Benchmark for cubic perovskite CsCdF3 (Pm-3m)

### Debye temperature
| source | value | notes |
|---|---|---|
| PET-OMat-S (machine-learned potential) | 264.6 K | calculated |
| SevenNet-0 (machine-learned potential) | 262.4 K | calculated |
| DFT (PBE) | 263 K | calculated |
| DFT (PBEsol) | 276.6 K | calculated |
| PET-MAD-S 1.6 (machine-learned potential) | 277.9 K | calculated |
| r2SCAN meta-GGA | 287.8 K | calculated |
| PET-OMAD-S (machine-learned potential) | 272.8 K | calculated |
| PBE+U | 265.9 K | calculated |
| measured | 284.2 K | perovskite (cubic), 298 K, from elastic constants, from room-temperature elastic constants, Hill average |

### Longitudinal speed of sound
| source | value | notes |
|---|---|---|
| PBE+U | 4.027 km/s | calculated |
| r2SCAN meta-GGA | 4.324 km/s | calculated |
| PET-OMAD-S (machine-learned potential) | 4.122 km/s | calculated |
| DFT (PBE) | 3.992 km/s | calculated |
| DFT (PBEsol) | 4.189 km/s | calculated |
| PET-OMat-S (machine-learned potential) | 4.007 km/s | calculated |
| PET-MAD-S 1.6 (machine-learned potential) | 4.174 km/s | calculated |
| SevenNet-0 (machine-learned potential) | 4.014 km/s | calculated |
| measured | 4.226 km/s | cubic perovskite, 298 K, Hill average of single-crystal elastic constants, ultrasonic pulse |

### Lattice constant a
| source | value | notes |
|---|---|---|
| DFT (PBE) | 4.559 Å | calculated |
| HSE06 hybrid DFT | 4.517 Å | calculated |
| r2SCAN meta-GGA | 4.487 Å | calculated |
| DFT (PBEsol) | 4.463 Å | calculated |
| measured | 4.465 Å | cubic perovskite |
| measured | 4.47 Å | - |
| measured | 4.467 Å | cubic perovskite, 300 K, synchrotron powder x-ray diffraction |

### Bulk modulus
| source | value | notes |
|---|---|---|
| DFT (PBE) | 53.11 GPa | calculated |
| PET-MAD-S 1.6 (machine-learned potential) | 62.13 GPa | calculated |
| PET-OMat-S (machine-learned potential) | 53.19 GPa | calculated |
| r2SCAN meta-GGA | 65.3 GPa | calculated |
| r2SCAN+rVV10 | 69 GPa | calculated |
| PBE+U | 53.73 GPa | calculated |
| SevenNet-0 (machine-learned potential) | 53.74 GPa | calculated |
| DFT (PBEsol) | 64.03 GPa | calculated |
| PET-OMAD-S (machine-learned potential) | 61.5 GPa | calculated |
| measured | 63.31 GPa | perovskite (cubic), 298 K, adiabatic, ultrasonic pulse |